Calculated properties

| Crystal | Space group | Case | expt. | Theory | Result |
|---|---|---|---|---|---|
| antifluorite Mg<sub>2</sub>Pb | - | - | a = 6.836 Å (300 K), density = 5.1 g/cm³ (antifluorite) | DFT (PBE) | a 6.926 Å; ρ<sub>calc</sub> 5.115 g/cc; mean nearest-neighbour (NN) spacing 2.999 Å; shortest interatomic distance 2.999 Å |
| Pt2CuAl | P4/mmm | Sn substituting for Al, 12.5% Sn | - | DFT (PBE) | a 3.996 Å; unit-cell edge length c 3.594 Å; doped-site bond distance d<sub>avg</sub>, averaged over the 12 nearest neighbours 2.788 Å; relative change in volume per atom 1.743 % |
| ordered In<sub>0.75</sub>Ga<sub>0.25</sub>Se<sub>0.75</sub>S<sub>0.25</sub> | P3m1 | - | - | r2SCAN+D3(BJ) | a 3.912 Å; unit-cell edge length c 16.63 Å |
| MoSSe | Imm2 | - | - | PBE+D3(BJ) | a 3.213 Å; b lattice parameter 24.91 Å; unit-cell edge length c 5.553 Å; ρ<sub>calc</sub> 6.188 g/cc; mean nearest-neighbour (NN) spacing 2.439 Å; avg. interlayer spacing 6.227 Å |
| VMoN<sub>2</sub> | P6<sub>3</sub>/mmc | - | - | DFT (PBE) | a 2.794 Å; unit-cell edge length c 11.03 Å; ρ<sub>calc</sub> 7.790 g/cc; mean nearest-neighbour (NN) spacing 2.094 Å; shortest interatomic distance 2.064 Å |
| In2Ga2AlAs5 | R3m | - | - | DFT (PBEsol) | a 4.124 Å; unit-cell edge length c 50.61 Å; ρ<sub>calc</sub> 5.151 g/cc; mean nearest-neighbour (NN) spacing 2.484 Å; shortest interatomic distance 2.443 Å |
| Mg<sub>2</sub>Al<sub>5</sub> | I4/mmm | Ag<sub>Mg</sub> center, substitution level 1/10 | - | DFT (PBEsol) | a 2.893 Å; unit-cell edge length c 29.30 Å; doped-site bond distance d<sub>avg</sub>, averaged over the 12 nearest neighbours 2.917 Å; relative change in volume per atom -0.909 % |
| AgSbTe2 | R-3m | - | a = 4.295, c = 21.073 Å (neutron powder diffraction) | r2SCAN meta-GGA | a 4.335 Å; unit-cell edge length c 20.87 Å |
| ordered Mg<sub>0.5</sub>Hg<sub>0.5</sub>Se | P-4m2 | S<sub>Se</sub> center, substitution level 1/16 | - | DFT (PBE) | a 4.347 Å; unit-cell edge length c 6.034 Å; doped-site bond distance d<sub>avg</sub>, averaged over the 4 nearest neighbours 2.554 Å; relative change in volume per atom -0.901 % |
| cubic Laves phase HfV<sub>2</sub> | - | Ta<sub>V</sub> center, substitution level 1/16 | - | DFT (PBE) | a 7.358 Å; doped-site bond distance d<sub>avg</sub>, averaged over the 6 nearest neighbours 2.696 Å; relative change in volume per atom 1.618 % |
| ordered Cd<sub>0.5</sub>Zn<sub>0.5</sub>O | R3m | - | - | r2SCAN meta-GGA | a 3.373 Å; unit-cell edge length c 17.08 Å |
| GaAlN2 | R-3m | - | - | DFT (PBEsol) | a 2.924 Å; unit-cell edge length c 28.68 Å |
| WMoSe4 | - | sheet | - | DFT (PBEsol) | a 3.270 Å; b lattice parameter 5.664 Å; vertical distance between the top and bottom atoms 3.335 Å |
| TiMo3CN3 | P3m1 | W substituting for Mo (site 1 of 3), 16.7% W | - | r2SCAN meta-GGA | a 2.876 Å; unit-cell edge length c 11.34 Å; doped-site bond distance d<sub>avg</sub>, averaged over the 6 nearest neighbours 2.124 Å; relative change in volume per atom 0.301 % |
| Cd<sub>6</sub>S<sub>5</sub>Se | Cm | Zn<sub>Cd</sub> center (site 1 of 6), substitution level 1/18 | - | r2SCAN meta-GGA | a 15.38 Å; b lattice parameter 4.181 Å; unit-cell edge length c 9.928 Å; doped-site bond distance d<sub>avg</sub>, averaged over the 4 nearest neighbours 2.408 Å; relative change in volume per atom -1.369 % |
| ordered W<sub>0.5</sub>Mo<sub>0.5</sub>STe | P3m1 | - | - | PBE+D3(BJ) | a 3.313 Å; unit-cell edge length c 25.83 Å |